First-principles data

LDA run on bridgmanite (MgSiO3) (space group Pnma) finished: a-axis length = 4.914 angstrom, unit cell dimension b = 6.874 angstrom, cell parameter along the c axis = 4.753 angstrom, crystal density = 4.153 g cm⁻³, mean nearest-neighbour distance = 1.828 angstrom, shortest interatomic distance = 1.780 angstrom [measured: a = 4.776, b = 4.928, c = 6.897 Å (orthorhombic distorted perovskite, single crystal, 300 K, single-crystal XRD in DAC, on the paper's own axes), density = 4.104 g/cm³ (perovskite)]
r²SCAN run on TaW (space group Cmmm, #65), (100) surface plane, 4.8 Å thick film (remark: doubtful) finished: electronic density of states near the Fermi level (within about 0.2 eV) = 1.075 states/eV per atom
vdW-DF run on NaInSe2 (space group R-3m, #166), (11-20) surface plane, 4.0 Å thick film (remark: doubtful: it includes the strain energy of another functional's geometry) finished: E_surf = 0.23 J/m^2
LDA run on anatase HfO2 (space group I4_1/amd, #141), (110) surface plane, 5.7 Å thick film finished: conduction band minimum below the vacuum level = 3.41 eV [measured: HfO2 (phase not stated): electron affinity = 2.5 eV]
LDA run on Cu2CdO4 (space group I4_1/amd, #141), neutral Cd-site vacancy (V(Cd)), vs. pure elements, 28 atoms/cell finished: formation energy = 4.70 eV
PET-MAD-S 1.6 (machine-learned potential) run on TiTaNbC3 (space group I4mm, #107) finished: lowest optical phonon frequency at Γ (imaginary shown as negative) = 121.9 1/cm
GGA-PBEsol run on Cd2SeTe (space group P3m1, #156) finished: V/N = 30.9 Å3/atom
optB86b-vdW run on Na2Au2PbGe (space group Cm, #8), neutral B interstitial (B(i)), 24-atom supercell finished: electronic density of states near the Fermi level (within about 0.4 eV) = 0.268 states/eV per atom
LDA run on Sc3In2AlN6 (space group P2/m, #10) (remark: doubtful: it includes the strain energy of another functional's geometry) finished: enthalpy of formation = -1.37 eV atom⁻¹
LDA run on rhombohedral MoS2, sheet, 4 monolayers finished: calculated E_g (direct) = 1.528 eV
PBEsol+D3 run on Al4Te2SeS (space group P3m1), Zn substituting for Al (site 2 of 4), 1 in 16 (remark: doubtful: the moment doesn't fit the electron count, so bands are partly filled on this k-mesh) finished: total spin moment per cell = 0.552 μ_B, highest spin moment of any atom = 0.041 μ_B
PW91 run on tetragonal WSi2, (110) surface plane, 6.9 Å thick film finished: workfunction = 4.37 eV [measured: WSi2 (I4/mmm): work function = 4.7 eV (approximate mid-value of reported values)]
GGA-PBEsol run on Mg3Sn (space group P63/mmc) finished: enthalpy of formation = -0.14 eV atom⁻¹
GGA-PBE run on Y2TaNbO8 (space group P-1, #2) (remark: doubtful: the cell and its end members may not have kept one structure) finished: E_mix (ref. YNbO4 and YTaO4, both P21/c) = 0.137 meV atom⁻¹
GGA-PBEsol run on CoCuAl (space group F-43m, #216) finished: lowest optical phonon frequency at Γ (imaginary shown as negative) = 215.5 1/cm
revTPSS run on SnSiO4 (space group Cmmm, #65) finished: calculated E_g (direct) = 2.283 eV
PBE0@PBE run on BeZn2S2Se (space group Imm2, #44) finished: calculated E_g (direct) = 4.429 eV
GGA-PBE run on Cd2PI (space group P3m1, #156), (11-20) surface plane, 8.7 Å thick film (remark: doubtful: it includes the strain energy of another functional's geometry) finished: E_surf = 0.25 J/m^2
r2SCAN+rVV10 run on Ta3Mo2 (space group Fmmm, #69), (010) surface plane, 6.9 Å thick film (remark: doubtful: it includes the strain energy of another functional's geometry) finished: E_surf = 3.03 J/m^2
GGA-PBEsol run on theta-CuGa2 (space group P4/mmm) finished: V/N = 15.1 Å3/atom [measured: volume = 15.59 Å³/atom (diffraction)]
PBE+D3 run on In3P2As (space group P3m1, #156), (11-20) surface plane, 4.2 Å thick film finished: conduction band minimum below the vacuum level = 3.56 eV
r²SCAN run on Na2Se3 (space group Cmc21) finished: V/N = 24.6 Å3/atom
WC run on MnFePdSi (space group F-43m) finished: electronic density of states near the Fermi level (within about 0.4 eV) = 0.459 states/eV per atom, degree of spin polarisation around E_F = 44.15 %, highest spin moment of any atom = 3.276 μ_B
LDA run on SnSi3Ge4 (space group P-43m, #215), neutral Sn on the Si site (Sn(Si)), vs. pure elements, 32 atoms/cell (remark: doubtful: it includes the strain energy of another functional's geometry) finished: formation energy = -0.08 eV
AM05 run on CoGe (space group Pm-3m, #221), (110) surface plane, 6.1 Å thick film finished: electronic density of states near the Fermi level (within about 0.2 eV) = 0.842 states/eV per atom, highest spin moment of any atom = 0.000 μ_B
r2SCAN+D3(BJ) run on Sn3GeO8 (space group Immm, #71), N incorporated on the O sublattice (N(O)) (site 3 of 3), sublattice concentration 1/16 finished: highest spin moment of any atom = 0.618 μ_B
WC run on Zn4SSeTe2 (space group Amm2, #38), Cu incorporated on the Zn sublattice (Cu(Zn)) (next to 2 Se and 2 Te), 25% Cu-doped finished: calculated largest spacing between adjacent energy levels near the Fermi level = 0.267 eV, calculated ε(lowest unoccupied) − ε(highest occupied) = 0.000 eV
r²SCAN run on HfZrN2 (space group I41/amd), (001) surface, 9.1 Å film finished: electronic density of states near the Fermi level (within about 0.2 eV) = 0.398 states/eV per atom
PET-MAD-S 1.6 (machine-learned potential) run on CdCl2 (space group R-3m, #166) (remark: doubtful: it includes the strain energy of another functional's geometry) finished: enthalpy of formation = -1.38 eV atom⁻¹ [measured: formation enthalpy = -1.35 eV/atom (trigonal)]
AM05 run on Au2Ni3Sn2 (space group C2/m) finished: electronic density of states near the Fermi level (within about 0.2 eV) = 0.685 states/eV per atom
PET-MAD-S 1.6 (machine-learned potential) run on InAl2PAs2 (space group I-4m2, #119) finished: C44 = 48.71 GPa, isotropic Poisson ratio (VRH) = 0.265, H_V (empirical estimate) = 5.619 GPa, polycrystalline P-wave velocity = 5.349 km s⁻¹, polycrystalline transverse sound velocity = 3.024 km s⁻¹, Debye temperature (elastic) = 348.2 K
optB88-vdW run on B2NAs (space group Cm, #8) finished: electronic density of states near the Fermi level (within about 0.4 eV) = 0.036 states/eV per atom